Simulation summary

* SnSiO₄ (space group Pmma), at 1.5 GPa: GLLB-SC conduction-band effective mass 0.63 m0
* 4H-SiC, at 6 GPa: MACE-MPA-0 (machine-learned potential) atomic volume 10.3 Å³/atom [lab value: SiC (R3m) at ambient pressure: volume = 10.36 Å³/atom (diffraction)]
* Zn₃S₂Se (space group Imm2), -1% biaxial strain in the (010) plane: DFT (PBEsol) cell parameter a 3.816 Å, b lattice parameter 11.66 Å, unit-cell edge length c 5.394 Å, D_calc 4.695 g/cm3, nearest-neighbor distance averaged over all atoms 2.331 Å, shortest center-to-vertex distance in the Zn coordination polyhedron 2.315 Å
* Ge₂Si (space group I4̄m2), +2% biaxial strain in the (110) plane: DFT (r2SCAN) hole effective mass (harmonic mean over directions) 0.105 m0, strain energy 7.727 meV/atom, direction-averaged in-plane stress σip (positive for tension) 2.905 GPa
* HfSiC₂ (space group R3m), +3% biaxial strain in the (0001) plane, other dimensions held: SevenNet-l3i5+D3(BJ) (machine-learned potential) strain energy 27.02 meV/atom, direction-averaged in-plane stress σip (positive for tension) 10.35 GPa
* zinc-blende CdS (space group F-43m), -0.5% biaxial strain in the (001) plane: r2SCAN+D3(BJ) strain energy 0.195 meV/atom, direction-averaged in-plane stress σip (positive for tension) -0.226 GPa
* Bi₃SbSTe₅ (space group P1), +1.5% shear strain between [010] and [100]: r2SCAN+D3(BJ) strain energy 0.575 meV/atom, τ_shear 0.373 GPa
* Ta₄NbV₃C₄ (space group Pm): r2SCAN+rVV10 (remark: doubtful: it includes the strain energy of another functional's geometry) ΔEf -0.63 eV/atom
* InSe, two-dimensional structure: HSEsol calculated energy band gap 2.50 eV
* CuBiSbCl (space group P3m1), at 1 GPa: PBE+D3(BJ) volume change -3.299 %
* S (space group P3₁21): PET-MAD-S 1.6+D3(BJ) (machine-learned potential) bulk modulus B 14 GPa [lab value: S (orthorhombic, Fddd): bulk modulus = 7.61 GPa]
* SnGeSi₆O₁₆ (space group C2), +2% biaxial strain in the (010) plane, other dimensions held: DFT (PBEsol) strain energy 1.011 meV/atom, direction-averaged in-plane stress σip (positive for tension) 0.770 GPa
* GaCl₂ (space group Pnna): DFT (PBEsol) calculated energy band gap 3.40 eV
* IrSb₃ (space group Im3̄), -0.8% uniaxial strain along [111]: MACE-MPA-0+D3(BJ) (machine-learned potential) atomic volume 25.0 Å³/atom [lab value: unstrained IrSb3 (Im-3): volume = 24.76 Å³/atom (diffraction)]
* H₂CdO₂ (space group P3̄m1), +1% biaxial strain in the (0001) plane, other dimensions held: MACE-MPA-0+D3(BJ) (machine-learned potential) strain energy 1.021 meV/atom, direction-averaged in-plane stress σip (positive for tension) 1.597 GPa
* MgCdZn₂O₄ (space group Amm2), -0.75% uniaxial strain along [010]: DFT (PBE) (remark: doubtful) static dielectric constant κ 9.7